First-principles data

VReSe2S2, nanosheet by PBE → calculated smallest direct gap 1.193 eV
LaLuAl2O6 (I-42m) by PBE → lattice constant a 5.288 Å, lattice constant c 7.544 Å, density 7.303 g/cm³, mean distance to the nearest neighbour 1.999 Å, shortest distance from La to its first shell of neighbours 2.483 Å, longest distance from La to its first shell of neighbours 2.887 Å
W4N3 (I4/mmm) by PBEsol → density of states within about 0.2 eV of the Fermi level 0.681 states/eV per atom
InGa3As4 (Amm2), +4.5% biaxial strain in the (001) plane, other dimensions held by GFN1-xTB (tight binding) → energy relative to the unstrained cell 35.76 meV/atom, mean in-plane stress, positive in tension 4.709 GPa
HfPtS2Se2 (P2/m), +2.25% [001]/[010] shear strain by PBE+D3(BJ) → calculated smallest direct gap 0.651 eV
SnMoS4 (P-6m2) by PBE+D3(BJ) (remark: without LO-TO splitting) → top optical phonon 426 cm⁻¹
TaWCN (Pmm2), +3% [001] uniaxial strain, lateral dimensions fixed by r²SCAN → density of states within about 0.2 eV of the Fermi level 0.090 states/eV per atom
Mn2AlB2 MAB phase (Cmmm), +2.4% uniaxial strain along [100] by PBE → volume 9 Å³ per atom [measured: unstrained Mn2AlB2 (Cmmm): volume = 9.35 Å³/atom (diffraction)]
RhPtCu6 (P-6m2), -2% biaxial strain in the (10-10) plane by PBE → lattice constant c 4.188 Å, density 11.11 g/cm³, mean distance to the nearest neighbour 2.572 Å, shortest distance from Cu to its first shell of neighbours 2.557 Å, longest distance from Cu to its first shell of neighbours 2.768 Å, strain normal to the (10-10) plane 2.522 %
stishovite (silicon(IV) oxide) (P42/mnm) by SCAN (remark: doubtful: it includes the strain energy of another functional's geometry) → energy relative to the P3121 structure 114.6 meV/atom
Ge2ZrSiO6 (Amm2) by HSE06@PBE → calculated smallest direct gap 4.307 eV
HfTi3Si4 (Pmmm), -2.25% [001] uniaxial strain, lateral dimensions fixed by PBEsol → mean distance to the nearest neighbour 2.591 Å, shortest distance from Si to its first shell of neighbours 2.562 Å, longest distance from Si to its first shell of neighbours 2.875 Å
Ba2PbTi3O9 (P4/mmm), at 5 GPa by r²SCAN → volume 12 Å³ per atom
FeNbAs2Cl2 (P-6m2), alternating spin-up and spin-down (10-10) planes by PBE+D3(BJ) → density 5.660 g/cm³, mean distance to the nearest neighbour 2.466 Å
Mo2Co (Fm-3m), pressurized to 1.5 GPa by PBEsol → lattice constant a 5.652 Å, density 9.229 g/cm³, mean distance to the nearest neighbour 2.447 Å, shortest distance from Co to its first shell of neighbours 2.447 Å, longest distance from Co to its first shell of neighbours 2.447 Å, change in volume -0.623 %
InGaMgO4 (R3m), (0001) biaxial strain, ε = -3% by PBEsol (remark: without LO-TO splitting) → top optical phonon 650 cm⁻¹
HfGeO4 (C2/m) by LDA+U → hole mass (harmonic mean over directions) 2.236 m_e
Y2InN3 (P-3m1) by GW (G₀W₀@LDA) → calculated smallest direct gap 2.940 eV
Zn3CTe (Pmmm) by PBEsol → density of states within about 0.2 eV of the Fermi level 0.219 states/eV per atom
InGa2AlS6 (R3) by WC → mean electron mass 0.12 electron masses
indium mononitride (P-6m2) by LDA → volume 13 Å³ per atom [measured: InN (P63mc): volume = 15.39 Å³/atom (diffraction)]
PbZnSiS4 (R3m) by optB88-vdW → density of states within about 0.2 eV of the Fermi level 0.292 states/eV per atom
CuSb2Au (Cmmm) by PBE → calculated band gap 0.0 eV
CdGa2O4 (I-4) by PBEsol → density 5.244 g/cm³, mean distance to the nearest neighbour 1.895 Å, lattice constant a 4.909 Å, lattice constant c 8.300 Å, mean distance from the O site to its 3 nearest neighbours 1.964 Å [measured: CdGa2O4 (spinel, Fd-3m): density = 6.62 g/cm³ (X-ray density)]
Cd2AsI, nanosheet by PBE (remark: doubtful: the gap is so narrow that the bands may be inverted) → hole mass (harmonic mean over directions) 0.056 m_e
zirconium titanate (Cmmm), uniaxially strained by -0.75% along [001] by PBE → longest distance from Ti to its first shell of neighbours 2.004 Å, mean transverse strain 0.254 %
Sn4Ge9Si3 (Cm) by TPSS → volume 26 Å³ per atom
NbSbO5 (Cc), (001) biaxial strain, ε = -1.6% by PBE → longest distance from Sb to its first shell of neighbours 2.063 Å, strain normal to the (001) plane 1.200 %
InGaSe2, nanosheet by HSEsol → electron affinity 4.2 eV
orthorhombic germanium(II) sulfide (Pnma), uniaxially strained by +1% along [001] by LDA → hole mass (harmonic mean over directions) 0.350 m_e [measured: unstrained GeS (orthorhombic layered, Pnma): hole mass = 2.44 m_e (along c, 77 K, ARPES)]
elemental ruthenium (Fm-3m) by LDA → density of states within about 0.2 eV of the Fermi level 1.022 states/eV per atom, mean Fermi velocity 7.145 10⁵ m/s, shear modulus (Hill average) 208.2 GPa, Young's modulus (Hill average) 522.8 GPa, elastic constant C11 541.7 GPa, elastic constant C12 264.3 GPa [measured: Ru (P63/mmc): Young's modulus = 411.88 GPa; Ru (hcp, P63/mmc): shear modulus = 173 GPa (298 K, annealed)]
LuBaPI2 (P-6m2), pressurized to 6 GPa by rVV10 → hole mass (harmonic mean over directions) 0.144 m_e